Simulation summary

When Sr2RuTlO6 (Fm-3m) is calculated with LDA (VWN) (remark: not the ground state), the magnetic moment is 0.29 μB per atom.

When tetragonal Ti$_3$MoRu$_4$ (P4/mmm, No. 123) is calculated with PET-OMat-S (machine-learned potential), the shear modulus (Hill average) is 104.7 GPa, the Young's modulus (Hill average) is 271.2 GPa, the elastic constant C11 is 384.1 GPa, the elastic constant C12 is 123.3 GPa, the elastic constant C13 is 156.2 GPa and the elastic constant C33 is 346.5 GPa.

When tetragonal S (P4$_2$/mnm, No. 136) is calculated with r2SCAN+D3(BJ) (remark: doubtful), the volume is 22.6 Å³ per atom. Measurements on S (Fddd) find a volume of 25.78 Å³/atom (diffraction).

We ran rVV10 on Pt3Se4Te2 (P3m1) and found that its lowest optical phonon at the zone centre (negative if imaginary) is 28.95 cm⁻¹.

When rhombohedral SrCd$_2$TeO$_6$ (R$\bar{3}$, No. 148) is calculated with HSE06, the elastic constant C33 is 192.3 GPa, the elastic constant C44 is 56.87 GPa, the Poisson's ratio (Hill average) is 0.283, the longitudinal speed of sound in a polycrystal is 5.623 km/s, the transverse speed of sound in a polycrystal is 3.095 km/s and the elastic Debye temperature is 427.2 K.

When tetragonal RbMgCsF$_4$ (I4mm, No. 107) is calculated with PBEsol, the lowest optical phonon at the zone centre (negative if imaginary) is 70.13 cm⁻¹, the mean electronic relative permittivity is 2.311, the long-wavelength refractive index (mean over directions) is 1.520 and the birefringence (extraordinary less ordinary index) is -0.013.

We ran PBEsol on hexagonal WTaCu$_2$ (P$\bar{6}$m2, No. 187) (remark: without LO-TO splitting) and found that its highest zone-center phonon is 223 cm⁻¹.

We ran PET-MAD-S 1.6 (machine-learned potential) on cubic K$_2$ZrWO$_6$ (Fm$\bar{3}$m, No. 225) (remark: without LO-TO splitting) and found that its highest zone-center phonon is 863 cm⁻¹.

We ran PBEsol on monoclinic Mg$_3$Nb$_2$O$_8$ (C2/m, No. 12) (under uniaxial strain of -4.5% in the [001] direction) (remark: without LO-TO splitting) and found that its highest zone-center phonon is 848 cm⁻¹.

We ran HSE06 on TlTeS (P1) (+0.75% biaxial strain in the (001) plane) and found that its theoretical smallest direct gap is 1.664 eV.

When trigonal CaMg$_2$Se$_3$ (P$\bar{3}$m1, No. 164) is calculated with RS-DDH, the theoretical band gap is 3.34 eV.

We ran r²SCAN on monoclinic TaNbC (Cm, No. 8) and found that its density of states within about 0.4 eV of the Fermi level is 0.396 states/eV per atom, its highest zone-centre vibration of the computed cell is 665.7 cm⁻¹ and its energy of mixing from Nb2C and Ta2C in the P-31m structure is -2.086 meV/atom.